With GGA-PBEsol, we obtain for a neutral P vacancy in TaPO5 (space group P4/nmm) (28-atom cell, from the pure elements) a formation energy of 15.97 eV.
With PBE0, we obtain for kyanite (Al₂O₅Si) (space group P-1) a computed widest gap near the Fermi level of 8.479 eV and a computed gap between filled and empty levels of 8.479 eV. Measurements on it find a band gap of 9.4 eV (kyanite, 300 K, normal-incidence specular reflectance).
With GGA-PBEsol, we obtain for the (100) surface of BaSrCdPBi (space group Cmc21) (4.6 Å film) a surface energy of 0.67 J/m2.
With BEEF-vdW, we obtain for Mg₅Pt₂₀Sn₂Zn₁₃ (space group C2/m) (middle dopant pair) a density of states within about 0.4 eV of the Fermi level of 0.227 states/eV per atom.
With TM, we obtain for the (001) surface of NbCoSi (space group P4/nmm) (6.2 Å film) a density of states within about 0.2 eV of the Fermi level of 0.748 states/eV per atom.
Calculations on Zr substituting for Ta (ZrTa) in F₆TaTl (space group Fm-3m) (1 in every 4 substituted) with GGA-PBEsol yield a substitution energy of 1.25 eV.
Calculations on the neutral Pd vacancy (VPd) in Au₂PdZn₂ (space group R-3m) (35-atom simulation cell, with respect to the elemental phases) with r²SCAN yield a formation energy of 1.12 eV.
Calculations on a neutral Ta vacancy in Bi3TaO7 (space group C2221) (44-atom cell) with AM05 yield a computed widest gap near the Fermi level of 1.492 eV and a computed gap between filled and empty levels of 0.000 eV.
Calculations on rutile-type iridium oxide with GGA-PBEsol yield a volume of 10.5 Å³/atom. Experimentally, it has a volume of 10.68 Å³/atom (diffraction).
With r²SCAN, we obtain for Br₆In₂KSc (space group R3) a computed widest gap near the Fermi level of 2.800 eV and a computed gap between filled and empty levels of 2.800 eV.
Calculations on Se₅Y₆Zn (space group C2/m) with HSE (remark: doubtful: it includes the strain energy of another functional's geometry) yield a formation energy of -1.75 eV/atom.
With vdW-DF-C09, we obtain for In3Se4 (space group R-3m) (remark: doubtful) a density of states within about 0.4 eV of the Fermi level of 0.224 states/eV per atom.
Calculations on a two-dimensional crystal of At₂CLu₂ (space group P-3m1) (1-layer slab) with OFR2 yield an electron affinity of 4.01 eV.
Calculations on the (100) distrontium cerate surface (space group Pbam) (film thickness 6.1 Å) with sX-LDA yield an electron affinity of 2.88 eV.
With r²SCAN, we obtain for P substituting for C (PC) in CIn₂Y₆ (space group Fm-3m) (1 in every 4 substituted) a density of states within about 0.4 eV of the Fermi level of 0.692 states/eV per atom.
Calculations on the (110) AgSe₄Te surface (space group P2/c) (film thickness 7.9 Å) with optPBE-vdW (remark: doubtful: it includes the strain energy of another functional's geometry) yield a surface energy of 0.18 J/m2.